r2SCAN run on 10H-zinc sulfide (space group P63mc) finished: r2SCAN BTE coherent share of κ_lat at 300 K = 2 %, ratio of the largest to the smallest principal lattice thermal conductivity at 300 K calculated with r2SCAN = 1.2, lattice thermal conductivity along the least conductive direction at 300 K (r2SCAN) = 24.17 W/m-K, mode-averaged phonon linewidth normalized by frequency at 300 K with the r2SCAN meta-GGA = 1.8 %, lattice thermal conductivity along the most conductive direction at 300 K (BTE, r2SCAN) = 28.67 W/m-K, phonon mean free path at which the normalized cumulative κ_L reaches 0.5 (BTE with r2SCAN, T = 300 K) = 303.9 nm
Boltzmann equation in r2SCAN run on Li4ScF7 (space group F-43m) finished: r2SCAN BTE coherent share of κ_lat at 300 K = 7 %, average lattice thermal conductivity at 300 K (r2SCAN) = 9.2 W/m-K, κ_L anisotropy (max/min) at 300 K from the r²SCAN phonon BTE = 1.00, κ_lat along the lowest-conductivity axis (T = 300 K, BTE, r²SCAN) = 9.20 W/m-K, mode-averaged phonon linewidth normalized by frequency at 300 K with the r2SCAN meta-GGA = 1.8 %
Boltzmann equation in r2SCAN run on LiSmP4O12 (space group C2/c) finished: r2SCAN BTE coherent share of κ_lat at 300 K = 11 %, direction-averaged lattice contribution to the thermal conductivity at 300 K from Boltzmann transport theory at the r2SCAN level = 3.23 W/m-K, ratio of the largest to the smallest principal lattice thermal conductivity at 300 K calculated with r2SCAN = 1.2, lattice thermal conductivity along the least conductive direction at 300 K (r2SCAN) = 3.03 W/m-K, mode-averaged phonon linewidth normalized by frequency at 300 K with the r2SCAN meta-GGA = 1.7 %
r2SCAN run on Li2Ba2CeO5 (space group C2/m) finished: r2SCAN BTE coherent share of κ_lat at 300 K = 8 %, κ_L anisotropy (max/min) at 300 K from the r²SCAN phonon BTE = 1.96, κ_lat along the lowest-conductivity axis (T = 300 K, BTE, r²SCAN) = 2.57 W/m-K, average phonon broadening relative to mode frequency at 300 K from the BTE with the r2SCAN functional = 3.3 %, lattice thermal conductivity along the most conductive direction at 300 K (BTE, r2SCAN) = 5.02 W/m-K, phonon mean free path at which the normalized cumulative κ_L reaches 0.5 (BTE with r2SCAN, T = 300 K) = 16.0 nm
Boltzmann equation in r2SCAN run on layered hexagonal MgMoN2 finished: r2SCAN BTE coherent share of κ_lat at 300 K = 0.0 %, average lattice thermal conductivity at 300 K (r2SCAN) = 54.7 W/m-K, κ_L anisotropy (max/min) at 300 K from the r²SCAN phonon BTE = 2.22, κ_lat along the lowest-conductivity axis (T = 300 K, BTE, r²SCAN) = 30.16 W/m-K, average phonon broadening relative to mode frequency at 300 K from the BTE with the r2SCAN functional = 0.4 %
Boltzmann equation in r2SCAN run on calcium tantalum oxynitride (space group Pmc21) finished: r2SCAN BTE coherent share of κ_lat at 300 K = 16 %, direction-averaged lattice contribution to the thermal conductivity at 300 K from Boltzmann transport theory at the r2SCAN level = 3.91 W/m-K, κ_L anisotropy (max/min) at 300 K from the r²SCAN phonon BTE = 1.26, κ_lat along the lowest-conductivity axis (T = 300 K, BTE, r²SCAN) = 3.35 W/m-K, average phonon broadening relative to mode frequency at 300 K from the BTE with the r2SCAN functional = 2.5 %, κ_L (r2SCAN, T = 300 K, grain size 20 nm) = 2.3 W/m-K
r2SCAN run on cubic copper nitride finished: r2SCAN BTE coherent share of κ_lat at 300 K = 2 %, κ_L anisotropy (max/min) at 300 K from the r²SCAN phonon BTE = 1.00, average LTC at 300 K excluding isotope scattering, from r2SCAN Boltzmann transport calculations = 9.58 W/m-K, proportion of heat-carrying phonon scattering due to four-phonon interactions in an r2SCAN BTE calculation at 300 K = 22 %
r2SCAN run on BaCeN2 (space group P63/mmc) finished: r2SCAN BTE coherent share of κ_lat at 300 K = 11 %, ratio of the largest to the smallest principal lattice thermal conductivity at 300 K calculated with r2SCAN = 1.1, lattice thermal conductivity along the least conductive direction at 300 K (r2SCAN) = 2.90 W/m-K, mode-averaged phonon linewidth normalized by frequency at 300 K with the r2SCAN meta-GGA = 5.5 %, lattice thermal conductivity along the most conductive direction at 300 K (BTE, r2SCAN) = 3.12 W/m-K, phonon mean free path at which the normalized cumulative κ_L reaches 0.5 (BTE with r2SCAN, T = 300 K) = 7.0 nm
r2SCAN run on orthorhombic lanthanum lutetium oxide finished: r2SCAN BTE coherent share of κ_lat at 300 K = 16 %, ratio of the largest to the smallest principal lattice thermal conductivity at 300 K calculated with r2SCAN = 1.1, lattice thermal conductivity along the least conductive direction at 300 K (r2SCAN) = 2.75 W/m-K, mode-averaged phonon linewidth normalized by frequency at 300 K with the r2SCAN meta-GGA = 4.1 %, lattice thermal conductivity along the most conductive direction at 300 K (BTE, r2SCAN) = 2.89 W/m-K, phonon mean free path at which the normalized cumulative κ_L reaches 0.5 (BTE with r2SCAN, T = 300 K) = 40.5 nm
Boltzmann equation in r2SCAN run on lithium hexafluorohafnate (space group P-31m) finished: r2SCAN BTE coherent share of κ_lat at 300 K = 12 %, average lattice thermal conductivity at 300 K (r2SCAN) = 3.31 W/m-K, κ_L anisotropy (max/min) at 300 K from the r²SCAN phonon BTE = 1.23, κ_lat along the lowest-conductivity axis (T = 300 K, BTE, r²SCAN) = 3.08 W/m-K, average phonon broadening relative to mode frequency at 300 K from the BTE with the r2SCAN functional = 5.0 %
Boltzmann equation in r2SCAN run on LiNbO3-type magnesium titanate finished: r2SCAN BTE coherent share of κ_lat at 300 K = 4 %, average lattice thermal conductivity at 300 K (r2SCAN) = 12.6 W/m-K, κ_L anisotropy (max/min) at 300 K from the r²SCAN phonon BTE = 1.04, κ_lat along the lowest-conductivity axis (T = 300 K, BTE, r²SCAN) = 12.19 W/m-K, average phonon broadening relative to mode frequency at 300 K from the BTE with the r2SCAN functional = 1.3 %; vs experimental value: MgTiO3 (R-3): thermal conductivity 6.7 W/(m K) (ceramic, 298 K, 1.7% porosity)
Boltzmann equation in r2SCAN run on platinum pyrophosphate (space group P21/c) finished: r2SCAN BTE coherent share of κ_lat at 300 K = 5 %, direction-averaged lattice contribution to the thermal conductivity at 300 K from Boltzmann transport theory at the r2SCAN level = 7.80 W/m-K, κ_L anisotropy (max/min) at 300 K from the r²SCAN phonon BTE = 1.52, κ_lat along the lowest-conductivity axis (T = 300 K, BTE, r²SCAN) = 6.64 W/m-K, average phonon broadening relative to mode frequency at 300 K from the BTE with the r2SCAN functional = 1.3 %, κ_L (r2SCAN, T = 300 K, grain size 20 nm) = 2.3 W/m-K
r2SCAN run on BiGaO3 (space group Pcca) finished: r2SCAN BTE coherent share of κ_lat at 300 K = 16 %, κ_L anisotropy (max/min) at 300 K from the r²SCAN phonon BTE = 2.24, κ_lat along the lowest-conductivity axis (T = 300 K, BTE, r²SCAN) = 1.76 W/m-K, average phonon broadening relative to mode frequency at 300 K from the BTE with the r2SCAN functional = 2.8 %, lattice thermal conductivity along the most conductive direction at 300 K (BTE, r2SCAN) = 3.96 W/m-K, phonon mean free path at which the normalized cumulative κ_L reaches 0.5 (BTE with r2SCAN, T = 300 K) = 11.0 nm
Boltzmann equation in r2SCAN run on Rh2O3(II)-type indium oxide finished: r2SCAN BTE coherent share of κ_lat at 300 K = 4 %, average lattice thermal conductivity at 300 K (r2SCAN) = 11.79 W/m-K, κ_L anisotropy (max/min) at 300 K from the r²SCAN phonon BTE = 1.03, κ_lat along the lowest-conductivity axis (T = 300 K, BTE, r²SCAN) = 11.65 W/m-K; vs experimental value: In2O3 (Ia-3): thermal conductivity 15 W/(m K) (single crystal, 300 K)
Boltzmann equation in r2SCAN run on neodymium disilicate (space group P21/c) finished: r2SCAN BTE coherent share of κ_lat at 300 K = 14 %, mode-averaged phonon linewidth normalized by frequency at 300 K with the r2SCAN meta-GGA = 1.8 %
Boltzmann equation in r2SCAN run on LiInRh4O8 (space group F-43m) finished: r2SCAN BTE coherent share of κ_lat at 300 K = 1 %, direction-averaged lattice contribution to the thermal conductivity at 300 K from Boltzmann transport theory at the r2SCAN level = 29.84 W/m-K, κ_L anisotropy (max/min) at 300 K from the r²SCAN phonon BTE = 1.00, κ_lat along the lowest-conductivity axis (T = 300 K, BTE, r²SCAN) = 29.84 W/m-K, average phonon broadening relative to mode frequency at 300 K from the BTE with the r2SCAN functional = 0.7 %, κ_L (r2SCAN, T = 300 K, grain size 20 nm) = 6.1 W/m-K